crystal; space group; system; functional; remark; result; experiment
ScZrP; Pnma; -; r2SCAN; -; "volumetric mass density 5.07 g/cm3; energy relative to competing phases 57 meV per atom; cohesive energy (E_coh) 5.52 eV per atom; total density of states (TDOS) at EF 0.63 per eV per atom"; -
CoSc7Cl12; R-3; -; r2SCAN+rVV10; -; theoretical energy band gap 0.2 eV; -
Zr2BiKO6; R3, rhombohedral; -; r2SCAN; -; ΔHf -2.8 eV per atom; -
Os2TaTi; Fm-3m, cubic; -; PBEsol; -; resistivity of a square wire of width 8 nm at 300 K 57.0 μΩ·cm; -
beta-gallium selenide; P63/mmc, hexagonal; -; vdW-DF-cx; -; V/N 24 A^3/atom; volume 24.13 Å³/atom (diffraction)
AgSb2S3Cl; P21/m, monoclinic; -; r2SCAN+rVV10; -; "volumetric mass density 4.84 g/cm3; cohesive energy (E_coh) 3.15 eV per atom"; -
SbO2F; Cc, monoclinic; -; r2SCAN+D4; -; volumetric mass density 5.80 g/cm3; -
LiPbP; P63mc; -; r2SCAN; -; V/N 23 A^3/atom; -
indium vanadate; Cmcm, orthorhombic; -; r2SCAN+rVV10; -; "volumetric mass density 4.77 g/cm3; energy relative to competing phases -57 meV per atom; cohesive energy (E_coh) 5.48 eV per atom"; InVO4 (phase not stated): density 4.61 g/cm³ (crystalline phase)
LiGeClF2; P21/m; -; r2SCAN+rVV10; -; net magnetization 0.0 μ_B/atom; -
Al3Sc5O12; Ia-3d, cubic; -; r2SCAN; -; low-frequency dielectric constant 39; -
ScLuS2; Pmmn, orthorhombic; -; r2SCAN; -; theoretical energy band gap 0.0 eV; -
Pt5GaBi; P4/mmm; -; r2SCAN; -; V/N 17 A^3/atom; -
RhAgCs2Cl6; Fm-3m, cubic; -; r2SCAN+rVV10; -; "electron density-of-states effective mass 0.98 m0; electron effective mass in the lightest direction 0.47 m0; heaviest principal electron mass 0.47 m0; vertical energy gap from the conduction band edge to the next band up 1.87 eV; DOS effective mass md* for holes 15.48 m0; lowest hole effective mass in any crystal direction 4.92 m0"; -
CuLaGe2; Cmcm, orthorhombic; -; r2SCAN; -; "current spin polarisation (positive for majority spin) 0.0 %; minimum plasma frequency over all directions 2.60 eV; largest principal value of the plasma frequency tensor 3.92 eV; resistivity × mean free path (ρλ) 26.3 10⁻¹⁶ Ω m²; resistivity times electron mean free path along the axis where the product is smallest 22.6 10⁻¹⁶ Ω m²; ρλ along the worst axis 36.0 10⁻¹⁶ Ω m²"; -
K3CuAg2As2; C2/m; gap: HSE06, wavelength: 589, thickness: 500; r2SCAN with independent particles and HSE06's gap, where absorption reaches 1 per μm; by direct transitions alone, 0.10 eV above the indirect gap; E(α = 1 μm⁻¹) 1.83 eV; -
LiAgBr2; P-4m2; -; r2SCAN; -; V/N 28 A^3/atom; -
LiMg2Ir; Fm-3m; -; r2SCAN, from the optical spectrum; -; intraband plasma energy ħω_p 5.73 eV; -
Au4YLi; F-43m, cubic; -; r2SCAN; -; V/N 20 A^3/atom; -
AgYS2; R-3m, rhombohedral; -; r2SCAN; -; V/N 21 A^3/atom; -
CuPtPdLi; P4/nmm, tetragonal; -; r2SCAN; -; ΔHf -0.3 eV per atom; -
CuYSi; P63/mmc, hexagonal; -; PBEsol; -; "ω_log 17.0 meV; λep⟨(ħω)²⟩ 150 meV²"; -
Rb2Po2O5; Ima2; -; HSE06; -; theoretical energy band gap 3.5 eV; -
AlBa4Si3; C2/m, monoclinic; -; r2SCAN; -; V/N 33 A^3/atom; -